In the lab, SnO2 (P42/mnm) shows a volume of 11.92 Å³/atom (diffraction). Within GGA-PBE, columbite-type SnO2 is found to have a V/N of 12.2 Å³/atom.
LiCa4GaAs4 (space group Cm) was studied in PET-OMat-S (machine-learned potential), where its V/N equals 24.6 Å³/atom.
Within PET-OMAD-S (machine-learned potential), PtCoO2 (space group R-3m, #166) is found to have a V/N of 10.1 Å³/atom.
TaWMo (space group P3m1, #156) was studied in MACE-MPA-0 (machine-learned potential), where its V/N equals 16.6 Å³/atom.